PBEsol predicts that O3SrTi [P21/m] (remark: without LO-TO splitting) has a highest phonon wavenumber at q = 0 (without LO–TO splitting) of 833 1/cm. In experiments on O3SrTi (cubic perovskite, Pm-3m), the highest zone-centre phonon is 546 cm⁻¹ (earlier experimental reports).
MS1 predicts that CsRbTe [F-43m] has a formation energy from the elements of -1.11 eV atom⁻¹.
r²SCAN gives ordered Mg0.75Cd0.25S [P-43m] a V/N of 23.2 Å³/atom.
EV93 predicts that CaK2O4Pb [P2/m] has a calculated lowest direct band-gap energy E_dir of 1.789 eV.
PBEsol predicts that Au2In8NiPd [I4/mmm] (on the lattice of NiPdAu2Sn8) has a mean density of states in a window of roughly ±0.4 eV centred on EF of 0.401 states/eV per atom.
BLYP gives HfO [P-62m] a calculated band gap of 0.00 eV.
r²SCAN predicts that ordered In0.5Ga0.5P [Pmn21] (remark: without LO-TO splitting) has a highest phonon wavenumber at q = 0 (without LO–TO splitting) of 369 1/cm. Measurements on In0.5Ga0.5P (alloy, F-43m) find a highest zone-centre phonon of 372 cm⁻¹ (infrared transmission).
MACE-MPA-0 (machine-learned potential) gives HgMg2STe2 [Imm2] a lowest optical-branch frequency at the BZ center (negative for an imaginary mode) of 29.17 1/cm.
r2SCAN+rVV10 predicts that Hf2S2Se4Sn [P3m1] (remark: doubtful: it includes the strain energy of another functional's geometry) has a formation energy from the elements of -1.25 eV atom⁻¹.
r²SCAN gives AlB2N3 [P3m1] (-1% biaxial strain in the (11-20) plane) an energy difference ΔE with respect to the unstrained lattice of 3.642 meV atom⁻¹ and an average in-plane stress (tensile positive) of -7.574 GPa.
PBEsol gives ordered Al0.25Ga0.75P0.5Sb0.5 [C2] (-1% biaxial strain in the (100) plane) (remark: doubtful) a static dielectric constant ε0 of 15.0.
SOGGA predicts that SiZn4 [I-42m] (on the lattice of Au4Si) has a ρλ along the c-axis of 7.403 10⁻¹⁶ Ω m².
MS-B86bl gives AuHfSc2 [P4/mmm] a formation energy from the elements of -0.42 eV atom⁻¹.
PBEsol+DMFT gives CrMo2O6V [R3] (at 6 GPa) a highest long-lived on-site d-electron moment in the paramagnetic (PM) phase of 0.375 μ_B, a maximum equal-time d-shell moment of 1.825 μ_B and a quasiparticle mass renormalization of 1.423.
LDA predicts that Ir3V2 [I4/mmm] has a mean density of states in a window of roughly ±0.2 eV centred on EF of 1.463 states/eV per atom.
PBEsol gives AlSm2Zn [P4/mmm] (on the lattice of Sm2ZnIn) a magnetic moment per atom of 3.01 μB/atom.
PET-OMat-S (machine-learned potential) predicts that PtSc3Zn2 [P-3m1] has a lowest optical-branch frequency at the BZ center (negative for an imaginary mode) of 63.61 1/cm.
r²SCAN predicts that CoPtRuW [Pmmm] has a lowest optical-branch frequency at the BZ center (negative for an imaginary mode) of 67.58 1/cm.
r²SCAN predicts that Co2In2Ni [R3m] has a magnetic moment per atom of 0.73 μB/atom.
PBEsol gives CuK5O2Te [P4/mmm] a calculated lowest direct band-gap energy E_dir of 1.170 eV.
r²SCAN predicts that PbCdSn2Te4 [P2/m] (-0.8% uniaxial strain along [001]) (remark: without LO-TO splitting) has a highest phonon wavenumber at q = 0 (without LO–TO splitting) of 116 1/cm.
PBEsol predicts that CsCuMgSe2 [Cmme] has a lowest optical-branch frequency at the BZ center (negative for an imaginary mode) of -51.53 1/cm, a mean high-frequency relative permittivity of 5.119 and a zero-frequency electronic refractive index (directional average) of 2.263.
CAM-B3LYP predicts that PbYAgS2Se [Cmcm] has a calculated band gap of 4.47 eV.
r2SCAN+D4 predicts that K2NiF4-type Ca2SiO4 [I4/mmm] (+2.4% uniaxial strain along [110]) has a static dielectric constant ε0 of 16.1.